Calculated properties

L10 PdCu by rMS-RPBEl -> volume per atom 13.2 Å3/atom; vs experiment: PdCu (Pm-3m): volume 13.34 Å³/atom (diffraction)
Cd7 S4 Se3 (Imm2) by r²SCAN -> volume per atom 26.8 Å3/atom
Nb6 Ni1 Rh1 (Pm-3) by HSE06 -> volume per atom 16.5 Å3/atom
Br6 Cd1 Li2 Sn1 (R3) by MACE-MPA-0 (machine-learned potential) -> volume per atom 28.6 Å3/atom
Ni2 Sc3 Zn1 (P4/mmm) by PBEsol -> volume per atom 16.1 Å3/atom
zinc-blende ZnSe (F-43m), at 2 GPa by N12-SX -> volume per atom 22.2 Å3/atom; vs experiment: ZnSe (F-43m) at ambient pressure: volume 22.76 Å³/atom (diffraction)
Ba1 La1 Mg2 (P4/mmm) by MACE-MPA-0 (machine-learned potential) -> volume per atom 35.1 Å3/atom
Mg3 O4 Zn1 (Cmmm) by AM05 -> volume per atom 9.6 Å3/atom
In1 Ru6 V4 Zn1 (I4/mmm) by PBEsol -> volume per atom 13.7 Å3/atom
Al3 Ti2 W1 (Cmmm) by PET-OMAD-S (machine-learned potential) -> volume per atom 15.4 Å3/atom
Hf1 O8 Si1 Zr2 (I-42m), pressure: 10 GPa by r²SCAN -> volume per atom 10.3 Å3/atom
Cd2 Se1 Te3 Zn2 (P-4m2) by vdW-DF -> volume per atom 33.4 Å3/atom
As1 P7 (P1) by r²SCAN+D3(BJ) -> volume per atom 20.0 Å3/atom
HfTiVN3 (Imm2) by TM -> volume per atom 10.0 Å3/atom
Al1 O4 V1 (Cmcm) by PBEsol -> volume per atom 10.8 Å3/atom
B4 Rh2 Ta1 (Immm), under uniaxial strain of -1.5% in the [001] direction by SOGGA11 -> volume per atom 9.6 Å3/atom
Mg2SiO4 (Fd-3m) by LDA -> volume per atom 9.2 Å3/atom; vs experiment: volume 9.36 Å³/atom (diffraction)
Cs6 Fr2 Se1 Te3 (Fmm2) by r²SCAN -> volume per atom 58.2 Å3/atom
A15 Nb3Si (Pm-3n), +2% biaxial strain in the (001) plane by r²SCAN -> volume per atom 17.0 Å3/atom; vs experiment: unstrained Nb3Si (Pm-3m): volume 18.79 Å³/atom (diffraction)
Hg1 Mg1 O2 (C2/c) by PBEsol -> volume per atom 13.0 Å3/atom
Ag1 Hg3 (Cmmm) by PBEsol -> volume per atom 21.0 Å3/atom
Al2 Ga1 Pt1 Sr2 (P-6m2) by LDA -> volume per atom 24.1 Å3/atom
In1 La1 (Cmcm) by SG4 -> volume per atom 31.7 Å3/atom
Ge1 Pt1 Zr1 (F-43m) by PET-OMat-S (machine-learned potential) -> volume per atom 19.9 Å3/atom; vs experiment: Ge1 Pt1 Zr1 (Pnma): volume 16.91 Å³/atom (295 K, diffraction)
Hf1 Zn1 (Pm-3m) by SevenNet-l3i5 (machine-learned potential) -> volume per atom 18.0 Å3/atom
NiAs-type PtSn by HSE06 -> volume per atom 20.2 Å3/atom; vs experiment: volume 19.81 Å³/atom (diffraction)
kutnahorite (CaMnC2O6) by PET-OMat-S (machine-learned potential) -> volume per atom 11.7 Å3/atom
Cu5Ge (Cmmm) by PBEsol -> volume per atom 11.9 Å3/atom
Al1 Mn1 Sn1 (Pnma), (001) biaxial strain, ε = +0.8% by PBEsol -> volume per atom 15.3 Å3/atom
Mg1 N2 Zn2 (P-3m1), (0001) biaxial strain, ε = +2% by PBEsol+D3 -> volume per atom 10.8 Å3/atom
TiV2Ru (F-43m) by LAK -> volume per atom 14.4 Å3/atom
B1 Te1 (Fmm2) by HSE06+D3 -> volume per atom 21.2 Å3/atom